First-principles data

YMnGe (space group P4/nmm) was studied in r2SCAN (remark: doubtful), where its mean atomic volume equals 20.5 Å³/atom. Experiment gives YMnGe (Pnma) a volume of 19.69 Å³/atom (diffraction).
Within PET-MAD-S 1.6 (machine-learned potential), francium cesium copper bromide (FrCs3CuBr3) (space group Amm2) is found to have a mean atomic volume of 49.1 Å³/atom.